PET-OMat-S (machine-learned potential) predicts that RbTmO$_2$ in R-3m has a volume of 16.9 Å³ per atom. In experiments on RbTmO2 (R-3m), the volume is 16.57 Å³/atom (diffraction).
LDA gives Bi incorporated on the Ta sublattice (Bi$_\text{Ta}$) (next to 4 Ta and 12 V) in HfTa$_3$V$_8$ in P3m1 (x_Bi = 16.7%) a density of states within about 0.4 eV of the Fermi level of 1.217 states/eV per atom.
r2SCAN gives the (100) surface plane of BaAgGaGe$_2$ in I-4m2 (film 9.2 angstroms in thickness) a work function of 3.38 eV.
HSE12s gives Sr$_2$SbAsO$_6$ in C2/m (remark: doubtful: it includes the strain energy of another functional's geometry) an energy of mixing from SrSbO3 and SrAsO3 in the C2/m structure of -0.346 meV/atom.
r2SCAN predicts that the (100) surface plane of Au$_3$Ag$_2$In$_2$ in C2/m (film 17.7 angstroms in thickness) (remark: doubtful: it includes the strain energy of another functional's geometry) has a surface energy of 0.66 J/m².
EV93 predicts that the (110) surface plane of RhGaSb in F-43m (film 10.8 angstroms in thickness) has a density of states within about 0.2 eV of the Fermi level of 0.478 states/eV per atom.
rev-vdW-DF2 predicts that a thin film exposing the (010) face of Nb$_3$Mo$_2$Ru (roughly 14 Å in thickness, corresponding to a {110} face of the cubic parent) (remark: doubtful) has a density of states within about 0.2 eV of the Fermi level of 0.722 states/eV per atom.
r2SCAN predicts that Cu incorporated on the Ni sublattice (CuNi) in NbNi$_2$Si$_2$ in I4/mmm (sublattice concentration 1/10) has a substitution energy of 0.78 eV.
vdW-DF-cx gives a neutral Sr self-interstitial (Sr$_\text{i}$) in Sr$_2$MgIn$_7$ in P-4m2 (pure-element reservoirs, 40-atom supercell) (remark: doubtful: it includes the strain energy of another functional's geometry) a formation energy of 1.18 eV.
HSE06 gives the (10-10) surface of GdPdAl in P-62m (12.4 Å film) a net magnetic moment of 2.48 μB per atom.
HSE06+D3 predicts that a sheet of Sn3PtS8 in P2/m (2 layers) has an ionization potential of 7.07 eV.
HSE06 predicts that the (10-10) surface plane of MgYAl in P6$_3$/mmc (film 17.4 angstroms in thickness) has a work function of 3.61 eV.